DFT results

Q: What does PBE give for NiPd [P-3m1]?
A: The average volume per atom is 13 Å³/atom.

Experimentally, NiFe (P4/mmm) has a volume of 11.49 Å³/atom (diffraction).
Task: estimate the PBE result for L10 NiFe [P4/mmm].
Answer: average volume per atom 11 Å³/atom